{"formula": "β-Bi₂Pd", "case": "(001) plane strained biaxially by -2.4%", "xc": "PBE+D3(BJ)", "lowest q = 0 optical phonon frequency ν_opt (minus sign if imaginary) [cm⁻¹]": 44.12}
{"formula": "cubic Fe₃Si", "sg": "Pm3̄m", "xc": "PET-OMat-S (machine-learned potential)", "average volume per atom [Å³ per atom]": 11.4, "observed": "Fe3Si (Fm-3m): volume 11.34 Å³/atom (diffraction)"}
{"formula": "monoclinic H₂CdSnO₄", "sg": "Pm", "xc": "PBEsol", "density [g/cm³]": 6.116, "average nearest-neighbor distance [Å]": 1.425, "a [Å]": 4.637, "cell parameter along the b axis [Å]": 3.263, "cell parameter along the c axis [Å]": 5.337, "β (conventional cell) [deg]": 92.40}
{"formula": "trigonal Ge₁₁Sn", "sg": "P3m1", "xc": "GFN1-xTB (tight binding)", "average volume per atom [Å³ per atom]": 25.0}
{"formula": "orthorhombic AlB₃N₄", "sg": "Pmm2", "xc": "r2SCAN", "remark": "doubtful: it includes the strain energy of another functional's geometry", "enthalpy of formation [eV/atom]": -1.15}
{"formula": "orthorhombic MnNiF₄", "sg": "Cmmm", "xc": "LDA+U", "total magnetic moment per atom [μ_B/atom]": 0.50}
{"formula": "ScYO3", "sg": "R3c", "case": "-2.25% uniaxial strain along [0001]", "xc": "PBEsol", "average volume per atom [Å³ per atom]": 12.5}
{"formula": "GeSb₂Te₄", "case": "2D sheet", "xc": "PET-OMat-S (machine-learned potential)", "in-plane ⟨Y2D⟩ [N/m]": 53.99}